DFT results

formula	space group	system	method	remark	result	experimental value
CoNiCu	P3m1	-1.5% equibiaxial strain in (10-10)	PET-OMat-S (machine-learned potential)	-	elastic strain energy 4.937 meV per atom; mean biaxial stress (tension positive) -4.847 GPa	-
Ru5PdGe2Si	Amm2	-	DFT (PBE)	doubtful: it includes the strain energy of another functional's geometry	heat of formation -0.12 eV/atom	-
CdCl2	P42/mnm	-	r2SCAN meta-GGA	-	electron effective mass m* 0.33 m0	-
KLaZr2O6	Fm-3m	-	r2SCAN meta-GGA	-	polycrystalline shear modulus in the Voigt-Reuss-Hill approximation 93.44 GPa; Hill Young's modulus E_H 237.3 GPa; elastic stiffness coefficient c11 348.1 GPa; elastic stiffness coefficient c12 83.99 GPa; elastic stiffness coefficient c44 73.91 GPa	-
NbV3O8	Pmmm	-	SevenNet-0 (machine-learned potential)	-	lowest zone-centre optic mode frequency (negative when imaginary) -122.7 cm-1	-
Cs2TaNbO6	Pmm2	-2.4% equibiaxial strain in (001)	HSE06@PBE	-	calculated lowest direct bandgap 4.124 eV	-
Ga6AsSb5	Cm	ε_biax = +1% in the (001) plane, all other strains zero	r2SCAN meta-GGA	-	mean nearest-neighbor separation 2.604 angstrom; minimum first-shell distance around Ga 2.504 angstrom; longest center-to-vertex distance in the Ga coordination polyhedron 2.694 angstrom	-
YSc2N3	I4/mmm	-	DFT (PBE)	-	elastic stiffness coefficient c44 142.4 GPa; Hill-averaged Poisson ratio 0.195; polycrystalline P-wave velocity 8.633 km/s; shear sound speed (polycrystalline) 5.316 km/s; Θ_D (elastic) 748.5 K	-
MgCdZn2S4	P3m1	-2% [0001] uniaxial strain	DFT (PBE)	-	electron effective mass m* 0.18 m0	-
Ba2ZrTiO6	P4/mmm	-1.2% equibiaxial strain in (001)	DFT (PBEsol)	-	elastic strain energy 4.857 meV per atom; mean biaxial stress (tension positive) -4.623 GPa	-
Hg5S3Se2	R3m	-	Stillinger-Weber (force field)	-	bulk modulus B 61 GPa	-
cubic Mg2Sn	-	-	r²SCAN+D3(BJ)	-	atomic volume 25.1 A^3/atom	volume = 25.80 Å³/atom (diffraction)
SrZrTe3	P63/mmc	-	DFT (PBEsol)	doubtful: it includes the strain energy of another functional's geometry	heat of formation -1.07 eV/atom	-
MoVS4	P-6m2	-	PBE+D3(BJ)	-	atomic volume 16.9 A^3/atom	-
CrS2	Pa-3	-	DFT (PBEsol)	-	atomic volume 14.8 A^3/atom	-
Mg3PSb	P3m1	at 4 GPa	GLLB-SC	-	calculated lowest direct bandgap 2.009 eV	-